Computed values

IrB (Cmcm), on the lattice of NiB / HSE / theoretical band gap E$_g$: 0.0 eV
SrHfSi2O7 (Cmcm) / TASK / theoretical band gap E$_g$: 6.7 eV
WMo$_2$S$_4$Te$_2$ (#8), under uniaxial strain of -1% in the [010] direction / rVV10 / theoretical band gap E$_g$: 0.7 eV
Al6PAs5 (P-4m2), at 2 GPa / GW (G0W0@r2SCAN) / theoretical band gap E$_g$: 2.1 eV
Zn2HfO4 (C2/m), -0.5% biaxial strain in the (010) plane / GGA-PBEsol / theoretical band gap E$_g$: 2.8 eV
TiNiGe (Pnma) / vdW-DF2 / theoretical band gap E$_g$: 0.0 eV
zirconium monotelluride (#109) / r²SCAN / theoretical band gap E$_g$: 0.0 eV
AgSnF$_6$ (#2) / HSE / theoretical band gap E$_g$: 0.0 eV
Hf2TaN3 (Immm) / HSE / theoretical band gap E$_g$: 0.0 eV
SrMg$_4$SO$_4$ (#12) / r²SCAN / theoretical band gap E$_g$: 2.7 eV
Ba$_6$ZrTe$_3$Se$_5$ (#42) / HSE / theoretical band gap E$_g$: 2.3 eV
Zr3Ge (Pm-3m) / vdW-DF-C09 / theoretical band gap E$_g$: 0.0 eV; vs measured: Zr3Ge (tP32 (Ti3P), P42/n): band gap = 0 eV (a metal, no gap)
TeSe3O (P1), +2% biaxial strain in the (010) plane, other dimensions held / GGA-PBEsol / theoretical band gap E$_g$: 1.1 eV
Zr$_6$AlC (#148), constrained to the Zr$_6$AlO lattice / HSE / theoretical band gap E$_g$: 0.0 eV
Hf$_3$S$_3$SeTe$_2$ (#157), under +1.12% shear between [11-20] and [0001] / LDA (remark: doubtful: the gap is so narrow that the bands may be crossed or inverted) / theoretical band gap E$_g$: 0.1 eV
YIn2AlN4 (Cmmm) / B1WC / theoretical band gap E$_g$: 1.4 eV
scheelite-type scandium vanadate (#88), (001) plane strained biaxially by +1.5% / DD-r2SCANH / theoretical band gap E$_g$: 4.3 eV; vs measured: unstrained ScVO4 (I41/amd): optical gap = 3.49 eV (77 K, lowest band of the luminescence excitation spectrum)
TiHfCAs (P63mc), on the lattice of TiNbCAs / r²SCAN / theoretical band gap E$_g$: 0.0 eV
Rb2Li2CaZnSe4 (C222) / HSE / theoretical band gap E$_g$: 3.1 eV
BaPb3S4 (Cmmm), +1.6% uniaxial strain along [010], other dimensions held / DSH / theoretical band gap E$_g$: 1.5 eV
NbTa$_2$W$_3$ (#10) / GGA-PBEsol / theoretical band gap E$_g$: 0.0 eV
Ga$_3$VO$_7$ (#160), (11-20) biaxial strain, ε$_∥$ = +2%, ε$_⊥$ = 0 / r2SCAN+rVV10 / theoretical band gap E$_g$: 3.7 eV
Ti$_4$Ga$_3$Si$_5$ (#8) / HSE / theoretical band gap E$_g$: 0.0 eV
CsBrF$_2$ (#58) / LDA / theoretical band gap E$_g$: 3.2 eV